Computed values

Li4AsH [I4_1/a]
functional: PBE+D3
elastic stiffness constant C13: 20.07 GPa
elastic stiffness constant C33: 77.96 GPa
elastic stiffness constant C44: 23.24 GPa
isotropic Poisson ratio (VRH): 0.323
longitudinal wave velocity of the polycrystalline aggregate: 4.995 km/s
aggregate shear-wave velocity V_S: 2.552 km/s

hexagonal close-packed Al
functional: r2SCAN+D3(BJ)
elastic stiffness constant C13: 60.39 GPa
elastic stiffness constant C33: 153.3 GPa
elastic stiffness constant C44: 22.85 GPa
isotropic Poisson ratio (VRH): 0.339
longitudinal wave velocity of the polycrystalline aggregate: 6.942 km/s
aggregate shear-wave velocity V_S: 3.425 km/s
lab value: Al (Fm-3m): longitudinal speed of sound = 6374 m/s (293 K), transverse speed of sound = 3.1 km/s (273 K); Al (fcc, Fm-3m): Poisson's ratio = 0.33

ZrWC2 [P4/mmm], on the lattice of ZrTaC2
functional: r²SCAN
elastic stiffness constant C13: 106.2 GPa
elastic stiffness constant C33: 534.0 GPa
elastic stiffness constant C44: 172.1 GPa
isotropic Poisson ratio (VRH): 0.213
longitudinal wave velocity of the polycrystalline aggregate: 6.873 km/s
aggregate shear-wave velocity V_S: 4.152 km/s

Cs2RbI3 [I4/mmm]
functional: PBEsol
elastic stiffness constant C13: 2.66 GPa
elastic stiffness constant C33: 25.63 GPa
elastic stiffness constant C44: 2.26 GPa

ordered InP0.8As0.2 [I-4]
functional: PBE+D3
elastic stiffness constant C13: 47.98 GPa
elastic stiffness constant C33: 86.00 GPa
elastic stiffness constant C44: 39.71 GPa

ordered MoS1.75Se0.25 [P3m1]
functional: GFN1-xTB (tight binding)
remark: doubtful: it relaxed to a cell whose proportions differ from the given one's by over 8%
elastic stiffness constant C13: 11.16 GPa
elastic stiffness constant C33: 79.04 GPa
elastic stiffness constant C44: 6.72 GPa
isotropic Poisson ratio (VRH): 0.302

Li4CaSe2I2 [P4/mmm]
functional: PBEsol
elastic stiffness constant C13: 18.10 GPa
elastic stiffness constant C33: 36.25 GPa
elastic stiffness constant C44: 10.32 GPa
isotropic Poisson ratio (VRH): 0.305
longitudinal wave velocity of the polycrystalline aggregate: 3.447 km/s
aggregate shear-wave velocity V_S: 1.824 km/s

CSi3 [P3m1]
functional: PBEsol
elastic stiffness constant C13: 92.01 GPa
elastic stiffness constant C33: 309.3 GPa
elastic stiffness constant C44: 63.83 GPa
isotropic Poisson ratio (VRH): 0.277
theoretical Vickers hardness (H_v, empirical model): 8.566 GPa
longitudinal wave velocity of the polycrystalline aggregate: 8.167 km/s

ZrWC [P3m1]
functional: r²SCAN
elastic stiffness constant C13: 132.5 GPa
elastic stiffness constant C33: 449.8 GPa
elastic stiffness constant C44: 94.97 GPa
isotropic Poisson ratio (VRH): 0.304
longitudinal wave velocity of the polycrystalline aggregate: 5.796 km/s
aggregate shear-wave velocity V_S: 3.075 km/s

Pb3ZrTi2O9 [P4mm]
functional: PBE
elastic stiffness constant C13: 51.26 GPa
elastic stiffness constant C33: 37.61 GPa
elastic stiffness constant C44: 27.25 GPa
isotropic Poisson ratio (VRH): 0.272
longitudinal wave velocity of the polycrystalline aggregate: 3.713 km/s
aggregate shear-wave velocity V_S: 2.077 km/s

Li2PdH4 [I4/mmm]
functional: PBEsol
elastic stiffness constant C13: 8.21 GPa
elastic stiffness constant C33: 69.16 GPa
elastic stiffness constant C44: 5.00 GPa
isotropic Poisson ratio (VRH): 0.317

AlB2-type NbB2 [P6/mmm]
functional: PBEsol
elastic stiffness constant C13: 195.4 GPa
elastic stiffness constant C33: 466.5 GPa
elastic stiffness constant C44: 238.8 GPa
isotropic Poisson ratio (VRH): 0.207
longitudinal wave velocity of the polycrystalline aggregate: 9.248 km/s
aggregate shear-wave velocity V_S: 5.622 km/s

TaCu [P4/mmm]
functional: r²SCAN
elastic stiffness constant C13: 148.8 GPa
elastic stiffness constant C33: 260.6 GPa
elastic stiffness constant C44: 104.9 GPa
isotropic Poisson ratio (VRH): 0.365
longitudinal wave velocity of the polycrystalline aggregate: 4.399 km/s
aggregate shear-wave velocity V_S: 2.029 km/s

KGaF4 [I-4m2]
functional: PBE
elastic stiffness constant C13: 8.30 GPa
elastic stiffness constant C33: 25.48 GPa
elastic stiffness constant C44: 4.67 GPa
isotropic Poisson ratio (VRH): 0.319
longitudinal wave velocity of the polycrystalline aggregate: 3.080 km/s
aggregate shear-wave velocity V_S: 1.589 km/s

MgCdZn2S4 [P3m1]
functional: PBE
elastic stiffness constant C13: 39.01 GPa
elastic stiffness constant C33: 111.6 GPa
elastic stiffness constant C44: 20.22 GPa

δ′-NbN [P6_3/mmc], initially P63/mmc
functional: PBEsol
elastic stiffness constant C13: 181.8 GPa
elastic stiffness constant C33: 660.7 GPa
elastic stiffness constant C44: 212.8 GPa
isotropic Poisson ratio (VRH): 0.246
longitudinal wave velocity of the polycrystalline aggregate: 8.546 km/s
aggregate shear-wave velocity V_S: 4.963 km/s
lab value: NbN (hexagonal epsilon-NbN, P63/mmc): Poisson's ratio = 0.272 (ceramic, 300 K, ultrasonic interferometry), longitudinal speed of sound = 8.77 km/s (ceramic, 300 K, ultrasonic interferometry), transverse speed of sound = 4.91 km/s (ceramic, 300 K, ultrasonic interferometry)

MgPbSSe [R3m]
functional: PBE
elastic stiffness constant C13: 39.52 GPa
elastic stiffness constant C33: 95.87 GPa
elastic stiffness constant C44: 35.71 GPa

Ru3Rh [P-6m2]
functional: PBE
elastic stiffness constant C13: 162.7 GPa
elastic stiffness constant C33: 582.4 GPa
elastic stiffness constant C44: 140.7 GPa
isotropic Poisson ratio (VRH): 0.263
longitudinal wave velocity of the polycrystalline aggregate: 6.525 km/s
aggregate shear-wave velocity V_S: 3.700 km/s

NbRuCoAl [P4mm]
functional: PBEsol
elastic stiffness constant C13: 160.0 GPa
elastic stiffness constant C33: 368.4 GPa
elastic stiffness constant C44: 73.96 GPa
isotropic Poisson ratio (VRH): 0.338
longitudinal wave velocity of the polycrystalline aggregate: 6.140 km/s
aggregate shear-wave velocity V_S: 3.038 km/s

NaLi5Bi2 [P3m1]
functional: PBEsol
elastic stiffness constant C13: 5.67 GPa
elastic stiffness constant C33: 53.04 GPa
elastic stiffness constant C44: 12.40 GPa
isotropic Poisson ratio (VRH): 0.202
longitudinal wave velocity of the polycrystalline aggregate: 3.331 km/s
aggregate shear-wave velocity V_S: 2.035 km/s

Al3PAsSb [P3m1]
functional: PBE+D3
elastic stiffness constant C13: 32.77 GPa
elastic stiffness constant C33: 135.7 GPa
elastic stiffness constant C44: 33.22 GPa
isotropic Poisson ratio (VRH): 0.256
theoretical Vickers hardness (H_v, empirical model): 5.756 GPa
longitudinal wave velocity of the polycrystalline aggregate: 5.749 km/s

PbSi3C4 [P3m1]
functional: LDA
elastic stiffness constant C13: 57.00 GPa
elastic stiffness constant C33: 475.7 GPa
elastic stiffness constant C44: 123.8 GPa

CuMgS2 [P-4m2]
functional: LDA
elastic stiffness constant C13: 75.82 GPa
elastic stiffness constant C33: 92.77 GPa
elastic stiffness constant C44: 9.93 GPa
isotropic Poisson ratio (VRH): 0.445
longitudinal wave velocity of the polycrystalline aggregate: 5.138 km/s
aggregate shear-wave velocity V_S: 1.621 km/s

B11 ZrAg [P4/nmm]
functional: r²SCAN
elastic stiffness constant C13: 95.09 GPa
elastic stiffness constant C33: 153.5 GPa
elastic stiffness constant C44: 72.29 GPa
isotropic Poisson ratio (VRH): 0.307
longitudinal wave velocity of the polycrystalline aggregate: 4.711 km/s
aggregate shear-wave velocity V_S: 2.488 km/s

Ba2RuTaO6 [P4/mmm]
functional: PBEsol
elastic stiffness constant C13: 87.71 GPa
elastic stiffness constant C33: 364.9 GPa
elastic stiffness constant C44: 86.58 GPa
largest local spin magnetic moment μ_spin: 0.531 Bohr magnetons

MgCdZnSe3 [P3m1]
functional: PBE
elastic stiffness constant C13: 31.32 GPa
elastic stiffness constant C33: 86.44 GPa
elastic stiffness constant C44: 15.13 GPa
isotropic Poisson ratio (VRH): 0.334
longitudinal wave velocity of the polycrystalline aggregate: 3.974 km/s
aggregate shear-wave velocity V_S: 1.985 km/s

ordered Cd0.5Zn0.5 [P-6m2]
functional: PBE
elastic stiffness constant C13: 43.55 GPa
elastic stiffness constant C33: 41.68 GPa
elastic stiffness constant C44: 8.85 GPa
isotropic Poisson ratio (VRH): 0.400
longitudinal wave velocity of the polycrystalline aggregate: 2.838 km/s
aggregate shear-wave velocity V_S: 1.159 km/s

In2AlP3 [I-4m2]
functional: PBE
elastic stiffness constant C13: 50.86 GPa
elastic stiffness constant C33: 97.26 GPa
elastic stiffness constant C44: 46.29 GPa

KPb2Br5 [I4/mcm]
functional: PBEsol
elastic stiffness constant C13: 10.61 GPa
elastic stiffness constant C33: 21.61 GPa
elastic stiffness constant C44: 8.88 GPa
isotropic Poisson ratio (VRH): 0.263
longitudinal wave velocity of the polycrystalline aggregate: 2.420 km/s
aggregate shear-wave velocity V_S: 1.372 km/s

K3Mo2O7I [P6_3/mmc]
functional: PBEsol
elastic stiffness constant C13: 16.26 GPa
elastic stiffness constant C33: 83.21 GPa
elastic stiffness constant C44: 4.78 GPa
isotropic Poisson ratio (VRH): 0.351
longitudinal wave velocity of the polycrystalline aggregate: 3.187 km/s
aggregate shear-wave velocity V_S: 1.526 km/s

Cd5S2Se2Te [I-4m2]
functional: PBEsol+D3
elastic stiffness constant C13: 60.06 GPa
elastic stiffness constant C33: 69.15 GPa
elastic stiffness constant C44: 19.32 GPa

ordered CdS0.5Se0.5 [R-3m]
functional: LDA
elastic stiffness constant C13: 60.28 GPa
elastic stiffness constant C33: 121.8 GPa
elastic stiffness constant C44: 42.11 GPa
isotropic Poisson ratio (VRH): 0.305
longitudinal wave velocity of the polycrystalline aggregate: 4.373 km/s
aggregate shear-wave velocity V_S: 2.315 km/s